LAK gives bismuth oxyselenide (space group I4/mmm) (shear strain of +1.5% between the [001] and [100] directions) (remark: doubtful) a direction-averaged hole mass mh (harmonic mean) of 0.569 m₀. In the lab, unstrained Bi2O2Se (I4/mmm) shows a hole mass of 0.3 m_e (single crystal, transverse, ARPES).
HSE06 hybrid DFT predicts that Cr3Pt12Al (space group P4/mmm) has an average DOS within approximately ±0.4 eV of the Fermi level of 0.620 states/eV per atom, a spin polarization around the Fermi energy of 31.40 % and a highest spin magnetic moment among all atomic sites of 3.382 Bohr magnetons.
DFT (PBEsol) predicts that ZrWCoSi2 (space group I-4m2) (biaxial ε∥ = -1.5%, (001) plane) has a lattice parameter a of 3.676 Å, a unit-cell parameter c of 10.88 Å, a calculated density of 8.808 g/cm^3, a mean nearest-neighbor separation of 2.458 Å, a min. Zr–1NN distance of 2.844 Å and a d_max from Zr to its first coordination shell of 2.844 Å.
HSE06 hybrid DFT gives Li2HgSnS2Se2 (space group Fmm2) a calculated smallest valence-to-conduction band gap at the same k-point of 1.948 eV, a G_VRH of 16.24 GPa, a polycrystalline Young's modulus (Hill) of 42.47 GPa, a VRH Poisson's ratio of 0.307, a polycrystalline P-wave velocity of 3.520 km/s and a transverse sound velocity vt of the polycrystalline aggregate of 1.857 km/s.
PET-OMat-S (machine-learned potential) predicts that Ba2IrAu (space group R3m) has a volume of 40.2 Å3/atom.
MACE-MPA-0 (machine-learned potential) gives Ag2B2S2TeSe (space group C2) (remark: doubtful: it relaxed to a cell whose proportions differ from the given one's by over 8%) a volume of 19.0 Å3/atom.
EAM (force field) predicts that Fe3CoPtNi7 (space group Pmmm) (biaxial ε∥ = +0.5%, (001) plane) has a volume of 11.3 Å3/atom.
r2SCAN meta-GGA predicts that AgCu7 (space group Fm-3m) has an average DOS within approximately ±0.2 eV of the Fermi level of 0.304 states/eV per atom.
PET-OMat-S (machine-learned potential) gives PbGeAs2 (space group I-42d) (remark: doubtful: it relaxed to a cell whose proportions differ from the given one's by over 8%) a formation enthalpy of 0.09 eV/atom.
r2SCAN meta-GGA gives Fe2Co3Pt4 (space group C2/m) a volume of 13.4 Å3/atom.
HSE06 hybrid DFT predicts that BaSrPbF6 (space group Imm2) (+2% uniaxial strain along [100]) has a d_max from Sr to its first coordination shell of 2.592 Å and an avg. transverse strain εT of -0.566 %.
r2SCAN-L predicts that NbAg3 (space group P4/nmm) (-0.5% strain applied along the [001] axis) has an average DOS within approximately ±0.2 eV of the Fermi level of 0.453 states/eV per atom.
DFT (PBEsol) gives Hf3ZrO8 (space group I-42m) (biaxial ε∥ = -2%, (001) plane) a total (electronic + ionic) dielectric constant of 41.8.
r2SCAN meta-GGA gives TiTaO4 (space group P2/c) a lattice parameter a of 4.708 Å, a unit cell dimension b of 5.658 Å, a unit-cell parameter c of 5.062 Å, a calculated density of 7.213 g/cm^3, a mean nearest-neighbor separation of 1.954 Å and an interaxial angle β in the conventional cell of 91.11 °.
HSE06 hybrid DFT gives AgCd2InSe4 (space group Cm) a calculated band gap Eg of 0.74 eV.
HSE06 hybrid DFT predicts that neptunium disilicide (space group C2/c) (+3.6% strain applied along the [010] axis) has a magnetic moment of 0.00 μB/atom.